DFT-r2SCAN gives AlEr3N (Pm-3m) a shear modulus of 79 GPa and a Young's modulus of elasticity of 188 GPa.
r2SCANh gives LiNbO3-type O3SnZn an E_f of -1.75 eV atom⁻¹.
DFT-r2SCAN gives a neutral N vacancy in La3Rh2B2N3 (I4/mmm) (N-rich) an E_f of 3.08 eV.
r2SCAN+D4 gives ZrSe5 (Cmcm) a sliding energy barrier of 2.61 meV/Å^2 and a sliding energy barrier (higher value if there are two interlayer gaps) of 2.61 meV/Å^2.
r2SCAN+rVV10 gives CuGa3Sc2 (Pmm2) a bulk modulus B_0 of 99 GPa.
DFT-PBEsol predicts that Cu2GaSr (R-3m) has a volume per atom of 20.2 A^3/atom. Experimentally, it has a volume of 20.96 Å³/atom (diffraction).
DFT-r2SCAN gives interstitial Ar in Pt7Au (Fm-3m) (remark: for that concentration alone, with the framework broken) a binding energy for single-Ar insertion of -9.73 eV.
DFT-HSE06 predicts that OS2Tm2 (P2_1/c) (remark: 4f levels left out) has a theoretical minimum direct band gap of 3.76 eV.
r2SCAN+U gives GaIn7O28V8 (C2) a D_calc of 4.97 g cm⁻³ and a decomposition energy ΔE_d (compound minus competing phases) of 34 meV atom⁻¹.
r2SCAN+rVV10 gives the (100) surface of A15 Ta3Au (Pm-3n) a surface energy of 2.90 J/m².
DFT-r2SCAN predicts that Cu2Ti (Cmcm) has an E_f of -0.13 eV atom⁻¹.
r2SCAN+rVV10, against HSE06's band edges predicts that a Bi_Pt center in Br6PbPt (C2/c) has a defect donor level below the conduction band edge of 1.93 eV, an energy of the defect's acceptor level (E_VBM = 0) of 0.95 eV and a deepest defect level measured from the nearest band edge of 0.95 eV.
DFT-r2SCAN gives a (0001)-oriented surface of NiP8W (P-31c) an adsorption energy of intact H2S (r²SCAN) of -0.97 eV.
DFT-r2SCAN gives a (001)-oriented surface of Cu3La4Pd (Pm) a surface energy of 0.96 J/m².
r2SCAN+rVV10 gives WZ AsIn a volume per atom of 28.1 A^3/atom. Experiment gives AsIn (F-43m) a volume of 27.79 Å³/atom (diffraction).
GW (G0W0 from r2SCAN) predicts that Zn2Si2SbAs3 (C2) (start: r²SCAN) has a theoretical E_g of 1.50 eV.